- MgCuAgSiSe4 (No. 82): r2SCAN calculated bandgap 1.14 eV
- CuBrCl (No. 11): r2SCAN+D3(BJ) (remark: doubtful; without LO-TO splitting) highest optical phonon frequency at Γ 292 cm^-1
- titanium monoarsenide (No. 129): HISS calculated bandgap 0.00 eV; vs experiment: TiAs (P63/mmc): band gap = 0 eV (metallic, no gap)
- elemental fluorine (No. 64), 3 GPa: LDA calculated bandgap 2.54 eV
- Ba3ZrAl2O9 (No. 164): r2SCAN formation energy -3.01 eV per atom
- V3CN2 (No. 71): BEEF-vdW density of states within about 0.2 eV of the Fermi energy 0.766 states/eV per atom
- YTaN2 (No. 194): PBEsol formation energy -1.63 eV per atom
- LaZr3 (No. 25): r2SCAN average volume per atom 26.1 Å³/atom
- WNi2Al (No. 123): HSE06 calculated bandgap 0.00 eV
- NaLiSe2 (P-6m2): SevenNet-l3i5 (machine-learned potential) average volume per atom 23.2 Å³/atom
- zinc-blende AlAs (F-43m): LAK average volume per atom 23.5 Å³/atom; vs experiment: volume = 22.67 Å³/atom (diffraction)
- Cd7HgS8 (No. 156): Stillinger-Weber (force field) bulk modulus 62 GPa
- SrAg5 (No. 216): vdW-DF-cx density of states within about 0.2 eV of the Fermi energy 0.494 states/eV per atom
- MgLu2SnO6 (No. 148): HSE06 (remark: doubtful) direction-averaged hole mass mh (harmonic mean) 1.787 m_e
- GeSb2Se4 (No. 166), uniaxial [0001] strain of -1.5%: rVV10 (remark: without LO-TO splitting) highest optical phonon frequency at Γ 192 cm^-1
- BaCaAu2P2 (No. 12): HSE06 calculated bandgap 0.00 eV
- Cu8Ag (No. 139): vdW-DF-cx density of states within about 0.2 eV of the Fermi energy 0.293 states/eV per atom
- WRu3 (P4/mmm): HSE06 average volume per atom 13.9 Å³/atom
- NbSi5C6 (P3m1): r2SCAN formation energy -0.20 eV per atom
- RbZnCdBO3Cl2 (R3): PBEsol direction-averaged hole mass mh (harmonic mean) 2.317 m_e, Hill-averaged shear modulus GH 10.90 GPa, E_VRH 28.92 GPa, max. Γ phonon freq. (computed cell) 1240 cm^-1, ΔE_mix vs. R32 RbZn2BO3Cl2 and R32 RbCd2BO3Cl2 -1.244 meV/atom, VRH Poisson's ratio 0.327
- Mg5SSeTe3 (No. 160), uniaxial [0001] strain of -0.8%: LDA average volume per atom 29.2 Å³/atom
- TiCo5 (No. 189): mBEEF (remark: doubtful) magnetic moment per atom 1.04 Bohr magnetons per atom
- As2OS2 (No. 1): rMGGAC direction-averaged hole mass mh (harmonic mean) 0.579 m_e
- CsNaS (No. 131): r2SCAN direction-averaged hole mass mh (harmonic mean) 1.946 m_e